Simulation summary

r²SCAN predicts that the Ti4IrAu(110) surface (space group P4/mmm, no. 123) (6.4 Å thick layer) has a surface energy of 2.14 J m-2.
PET-OMat-S (machine-learned potential) gives the MnRh5Cu2(100) surface (space group I4/mmm, no. 139) (5.6 Å thick layer) a surface energy of 2.13 J m-2.
HISS gives Cu2AlTeSe2 (space group Cm, no. 8) a density of states within about 0.4 eV of the Fermi energy of 0.442 states/eV per atom.
GGA-PBEsol gives the neutral point defect H(i) in La2PTe (space group R-3m, no. 166) (28-atom supercell) a density of states within about 0.4 eV of the Fermi energy of 0.373 states/eV per atom.
HSE gives the Ge2Si5C(010) surface (space group Cm, no. 8) (7.3 Å thick layer) an ionization energy of 5.06 eV.
r2SCAN+rVV10 gives the double perovskite La2ZnTiO6(010) surface (8.4 Å thick layer) a calculated band gap of 3.39 eV. When bulk La2ZnTiO6 (P21/c) is measured, the band gap is 3.9 eV (powder, diffuse reflectance).
LDA gives HfSnGeSiO8 (space group Imm2, no. 44) an effective mass of electrons of 0.30 m0.
HSE gives the point defect Se(S) in TiCu3S4 (space group P-43m, no. 215) (1 in every 16 substituted) an energy of substitution of 0.12 eV.
HSE gives the neutral point defect V(Ge) (site 4 of 5) in ordered Ge0.3125Si0.6875 (space group Cm, no. 8) (32-atom supercell, Ge-rich conditions) (remark: doubtful: it includes the strain energy of another functional's geometry) a formation energy E_f of 3.37 eV.
SevenNet-l3i5 (machine-learned potential) predicts that Li6Be3SiGe2 (space group Imm2, no. 44) has a G_Hill of 30.22 GPa, an E_VRH of 79.30 GPa, a largest normal-mode wavenumber at the simulation cell's Brillouin-zone center of 464.1 cm⁻¹, a mixing energy relative to Li2BeSi and Li2BeGe in the F-43m structure of -3.538 meV atom⁻¹, an isotropic Poisson ratio (VRH) of 0.312 and a vL (polycrystal) of 6.403 km s⁻¹.
GGA-PBEsol predicts that Mn2VB4 (space group P1, no. 1) has a formation energy from the elements of -0.59 eV atom⁻¹.
HSE gives the (010) surface of Hf2PdSi2 (space group C2/m) (7.8 Å film) a density of states within about 0.2 eV of the Fermi energy of 0.449 states/eV per atom.
PET-OMAD-S (machine-learned potential) gives the point defect Se(S) (next to 1 Ga and 3 Rh) in Rh5GaS8 (space group F222, no. 22) (1 in every 16 substituted) (remark: doubtful) an energy of substitution of 0.36 eV.
r²SCAN gives the neutral point defect Ge(Hf) in Hf2GeSb (space group P63/mmc, no. 194) (32 atoms per supercell, pure elements as reference) (remark: doubtful) a formation energy E_f of 3.41 eV.
N12-SX predicts that the Cs2SnZn2Te4(010) surface (space group C2/m, no. 12) (9.0 Å thick layer) has a calculated lowest direct bandgap of 1.741 eV.
rVV10 predicts that MoReSn2S8 (space group P-6m2, no. 187) has a density of states within about 0.4 eV of the Fermi energy of 0.274 states/eV per atom.
r2SCAN+SOC predicts that Au2InBi (space group P-6m2, no. 187) has a density of states within about 0.4 eV of the Fermi energy of 0.368 states/eV per atom.
GGA-PBEsol predicts that a neutral W-on-Al antisite (next to 9 Al and 3 W) in WAl5 (space group P-1) (36-atom cell, W-rich) has a formation energy E_f of 0.57 eV.
GGA-PBEsol predicts that a film, in (001) orientation, of NbRh (approximately 11 Å thick, with V on the outermost Nb sites) has a net magnetization of 0.29 μ_B/atom.
HSE predicts that the AuSn3Sb(100) surface (space group P21/c, no. 14) (9.6 Å thick layer) has a work function φ of 4.35 eV.
GGA-PBEsol gives a film, in (110) orientation, of Bi3SbS6 (~8 Å thick, indexed on the ordered crystal's axes, outermost S replaced by O) an electron affinity χ of 3.81 eV.
r²SCAN predicts that a (11-20) film of SrBiO3 (about 12 Å thick (on the ordered crystal's own axes), with Se for the outermost O) has a calculated lowest direct bandgap of 1.276 eV.
BEEF-vdW gives the point defect N(C) (next to 6 Ta) in Zr2Ta2MoC5 (space group C2/m, no. 12) (1 in every 15 substituted) (remark: doubtful: it includes the strain energy of another functional's geometry) an energy of substitution of -0.69 eV.
GGA-PBEsol predicts that CoNi3Cu3 (space group R3m, no. 160) has a density of states within about 0.2 eV of the Fermi energy of 0.961 states/eV per atom, a spin polarization near the Fermi level of -63.21 % and a largest single-site spin moment (m_max) of 1.637 μ_B.